{"compound": "ZnBaSi3", "space_group": "No. 107", "method": "r2SCAN+SOC", "volume [Å³ per atom]": 20.6}
{"compound": "Ga2InY3La3Ge3", "space_group": "No. 5", "system": "biaxially strained by -1.5% in the (001) plane", "method": "HSE06", "volume [Å³ per atom]": 25.7}
{"compound": "W2ZrN3", "space_group": "No. 8", "method": "r2SCAN", "volume [Å³ per atom]": 10.8}
{"compound": "Ag3Pt", "space_group": "No. 221", "system": "biaxially strained by +2% in the (111) plane", "method": "HSE06", "volume [Å³ per atom]": 17.2}
{"compound": "α-boron", "space_group": "No. 166", "system": "under uniaxial strain of +1.5% in the [11-20] direction", "method": "r2SCAN", "volume [Å³ per atom]": 7.3, "measured": "unstrained B (R-3m): volume 7.32 Å³/atom (diffraction)"}
{"compound": "Ag3Au", "space_group": "No. 139", "system": "biaxially strained by -2% in the (001) plane", "method": "MACE-MPA-0 (machine-learned potential)", "volume [Å³ per atom]": 17.8}
{"compound": "SiGe", "space_group": "No. 38", "method": "MS1", "volume [Å³ per atom]": 21.2}
{"compound": "PtRh2Co", "space_group": "No. 119", "method": "PBEsol", "volume [Å³ per atom]": 13.2}
{"compound": "VAlGaInAs4", "space_group": "No. 6", "method": "HSE06", "volume [Å³ per atom]": 24.5}
{"compound": "SnFe4Y2Si3", "space_group": "No. 38", "method": "r2SCAN", "volume [Å³ per atom]": 16.9}
{"compound": "LaNb2Al4", "space_group": "I4/mmm", "method": "HSE06", "volume [Å³ per atom]": 19.4}
{"compound": "PdBaTe2", "space_group": "No. 119", "method": "SevenNet-l3i5 (machine-learned potential)", "volume [Å³ per atom]": 31.6}
{"compound": "Cu2LiKBr4", "space_group": "No. 23", "method": "r2SCAN", "volume [Å³ per atom]": 27.8}
{"compound": "Sn4CdSe5", "space_group": "No. 87", "method": "LDA", "volume [Å³ per atom]": 25.0}
{"compound": "In5PAs2Sb2", "space_group": "No. 44", "method": "PBEsol", "volume [Å³ per atom]": 30.0}
{"compound": "NaYO2", "space_group": "P63/mmc", "system": "-2% uniaxial strain along [11-20]", "method": "PET-OMat-S (machine-learned potential)", "volume [Å³ per atom]": 14.2, "measured": "unstrained NaYO2 (C2/c): volume 13.62 Å³/atom (diffraction)"}
{"compound": "nickel ditelluride", "space_group": "No. 58", "method": "PBEsol", "volume [Å³ per atom]": 21.9, "measured": "NiTe2 (P-3m1): volume 22.94 Å³/atom (diffraction)"}
{"compound": "Pd2CuZn", "space_group": "C2/m", "method": "PET-OMat-S (machine-learned potential)", "volume [Å³ per atom]": 14.2}
{"compound": "HfSnO4", "space_group": "P21/m", "method": "LDA", "volume [Å³ per atom]": 11.1}
{"compound": "GeSi6C", "space_group": "No. 111", "method": "r2SCAN", "volume [Å³ per atom]": 17.5}
{"compound": "In2Au2Se3S", "space_group": "No. 6", "method": "HSE06+D3", "volume [Å³ per atom]": 27.4}
{"compound": "ZnSrSi", "space_group": "No. 194", "method": "PET-OMat-S (machine-learned potential)", "volume [Å³ per atom]": 24.3}
{"compound": "Ta2Sn2S7Se", "space_group": "P3m1", "system": "-0.75% uniaxial strain along [11-20]", "method": "HSE06+D3(BJ)", "volume [Å³ per atom]": 20.1}
{"compound": "Ti2Au2NiCuZn2", "space_group": "P-4m2", "method": "PBEsol", "volume [Å³ per atom]": 14.3}
{"compound": "RhPSe", "space_group": "No. 198", "system": "under 10 GPa pressure", "method": "r2SCAN", "volume [Å³ per atom]": 15.6}
{"compound": "NiNb", "space_group": "No. 129", "method": "HSE06", "volume [Å³ per atom]": 14.3}
{"compound": "C15 Laves phase V2Ta", "system": "biaxially strained by +1.6% in the (111) plane", "method": "r2SCAN", "volume [Å³ per atom]": 15.1, "measured": "unstrained V2Ta (Fd-3m): volume 15.29 Å³/atom (diffraction)"}
{"compound": "Li2KSb", "space_group": "No. 160", "method": "HSE06", "volume [Å³ per atom]": 30.4}
{"compound": "magnesite (magnesium carbonate)", "method": "PET-OMat-S+D3(BJ) (machine-learned potential)", "volume [Å³ per atom]": 9.4, "measured": "volume 9.32 Å³/atom (diffraction)"}
{"compound": "Ti4N", "space_group": "No. 221", "method": "r2SCAN", "volume [Å³ per atom]": 14.4}
{"compound": "Li3Zn", "space_group": "P63/mmc", "method": "r2SCAN+SOC", "volume [Å³ per atom]": 16.6}
{"compound": "Zn2Cd3Se4Te", "space_group": "No. 8", "system": "under 2 GPa pressure", "method": "PBEsol", "volume [Å³ per atom]": 25.8}